How well do first-principles methods describe MgCl2 (R-3m)?

### Volume
| source | value | notes |
|---|---|---|
| expt. | 21.88 Å³/atom | diffraction |
| HSE06+D3 | 21.52 Å³/atom | calculated |

### Density
| source | value | notes |
|---|---|---|
| expt. | 2320 kg/m³, or 2.32 g/cm³ | hexagonal, 298 K |
| expt. | 2.3 g/cm³ | 298 K |
| HSE06+D3 | 2.45 g/cm³ | calculated |

### Band gap
| source | value | notes |
|---|---|---|
| expt. | 9.2 eV | - |
| expt. | 7.5 eV | estimated from Cl K X-ray emission and absorption spectra |
| HSE06+D3 | 7.06 eV | calculated |